AgC6F5 in Cmcm by r²SCAN+rVV10 → volume 12.5 Å3/atom [measured: volume = 13.15 Å³/atom (173 K, diffraction)]
MoPt2-type VNi2, (110) face, no spin by r²SCAN+rVV10 → WF 5.05 eV
CaSb4Te7 in P-3m1, Sn_Sb center by the study of a defect (r²SCAN+rVV10, against HSE06's band edges) → defect formation enthalpy at mid-gap E_F under the growth conditions most favourable to the defect -0.10 eV
RuC4O4 in Ibam by DFT-HSE06 → theoretical band gap 3.11 eV
K2LiFeO3 in Cmme by r²SCAN+U → net magnetic moment μ 0.00 μ_B/atom
ReTeSe in P-1 by DFT-r2SCAN → volume 24.7 Å3/atom
NdPt3 in Pm-3m by DFT-r2SCAN → volume 18.2 Å3/atom [measured: volume = 16.72 Å³/atom (diffraction)]
TaPt2 in Cmcm, pH: 7 by a Pourbaix diagram (r²SCAN, with tabulated energies of ions and oxides) → Pourbaix decomposition energy at pH 7 and 1.23 V 3.10 eV per atom, fraction of non-O, non-H atoms dissolved or released as gas at pH 7 and 1.23 V 0.00 %, volume of oxygen-bearing solid decomposition products relative to the original volume at 1.23 V and pH 7 2.2
pyrochlore Gd2Mo2O7, (331) face by DFT-r2SCAN → E_surf 1.36 J m-2
Ba2CdB6O12 in R-3 by DFT-r2SCAN → modulus of elasticity in shear 26 GPa, Young's modulus 69 GPa
TbCoC in P42/mmc, (001) face by DFT-r2SCAN → E_surf 1.93 J m-2
GdCu4Au in F-43m by DFT-r2SCAN → density ρ 11.31 g/cm3, formation energy with respect to competing phases -17 meV atom⁻¹, cohesive energy (E_coh) 4.15 eV per atom, Fermi-level density of states 0.49 per eV per atom
Cu3WO6 in Pa-3 by DFT-r2SCAN → volume 11.7 Å3/atom [measured: volume = 11.75 Å³/atom (diffraction)]
Ti7TaN8 in Fm-3m by DFT-PBEsol → volume 9.4 Å3/atom
Cd2SnSiAs4 in I-4, Mn on Si's site by r²SCAN+rVV10, against HSE06's band edges → donor CTL below the CB minimum 0.75 eV, acceptor level position above E_v 0.49 eV, distance of the deepest charge transition level from the closer band edge 0.42 eV, peak emission energy E_em of the defect 0.42 eV, classical barrier for nonradiative carrier capture 0.55 eV
LaPd2GaSi in P4/nmm, V_Pd^{0} center by DFT-r2SCAN → vacancy-induced change in total magnetic moment 0.00 μB
Zr10Al3Sb3 in Fmm2 by DFT-r2SCAN → density ρ 6.51 g/cm3, cohesive energy (E_coh) 5.25 eV per atom, Fermi-level density of states 0.60 per eV per atom
Sc3MgAl in Cmcm by DFT-PBEsol → net magnetic moment μ 0.00 μ_B/atom
MgNb2Ru3 in P4/mmm by DFT-r2SCAN → modulus of elasticity in shear 97 GPa, Young's modulus 247 GPa
ScInSe2 in R-3m by r²SCAN+rVV10 → volume 25.1 Å3/atom
Mg2CdSe3 in I-4m2 by r²SCAN+rVV10 → volume 26.8 Å3/atom
Tm2S3 in Pnma, (301) face by r²SCAN+rVV10 → E_surf 0.99 J m-2
Zr5N2 in C2/c by r²SCAN+rVV10 → volume 17.2 Å3/atom
NbSe5 in P-1 by r²SCAN+rVV10 → net magnetic moment μ 0.00 μ_B/atom